Simulation summary

barium strontium iron oxide Ba$_2$SrFe$_2$O$_6$ [I4/mmm] by r2SCAN+U → B$_0$ 110 GPa
LaPt2Si2 [P4/nmm] by r²SCAN → B$_0$ 152 GPa
PrRh6Ge4 [P-6m2] by r²SCAN → B$_0$ 192 GPa
neodymium nickel silicide NdNiSi$_2$ [Cmcm] by r²SCAN → B$_0$ 123 GPa
Mg$_4$Ga$_5$Al$_2$ intermetallic [P2/m] by r²SCAN → B$_0$ 59 GPa
HoPtAl [Pnma] by r²SCAN → B$_0$ 126 GPa
Fe5Sn(PO4)6 [R3] by r2SCAN+U → B$_0$ 147 GPa
zirconium aluminum antimonide Zr$_2$AlSb$_3$ [P$\bar{4}$m2] by r²SCAN → B$_0$ 97 GPa
magnesium iridium fluoride MgIrF$_6$ [P312] by r²SCAN → B$_0$ 71 GPa
Ni$_2$Fe$_4$GeSi [P$\bar{4}$m2] by r²SCAN → B$_0$ 198 GPa
Mn3Fe [I4/mmm] by r²SCAN → B$_0$ 101 GPa
Cu$_4$Te$_2$SeS [I$\bar{4}$2m] by r²SCAN → B$_0$ 73 GPa
magnesium chromium boride MgCrB$_4$ [Pbam] by r²SCAN → B$_0$ 179 GPa
MnIr$_7$ intermetallic [Fm$\bar{3}$m] by r²SCAN → B$_0$ 333 GPa
Heusler AlMnRh$_2$ by r²SCAN → B$_0$ 198 GPa
lead cobalt vanadium oxide PbCo$_2$V$_2$O$_8$ [I4$_1$cd] by r2SCAN+U → B$_0$ 90 GPa
Sc2NiIn2Sn4 [Cmmm] by r²SCAN → B$_0$ 73 GPa
LaY$_2$Sn$_7$ intermetallic [Cmmm] by r²SCAN → B$_0$ 61 GPa
ZnBi$_2$B$_2$O$_7$ [Pba2] by r²SCAN → B$_0$ 103 GPa
CoTeO$_3$ [Pnma] by r2SCAN+U → B$_0$ 100 GPa
CaMgAgGe2 [I-4m2] by r²SCAN → B$_0$ 63 GPa
Y3Sc2Zn3 [Immm] by r²SCAN → B$_0$ 62 GPa
Cd5SeS4 [R3m] by r2SCAN+rVV10 → B$_0$ 61 GPa
γ-InSe [R3m] by r2SCAN+rVV10 → B$_0$ 28 GPa [experiment: bulk modulus = 35 GPa (3-layer polytype, ultrasonic measurement)]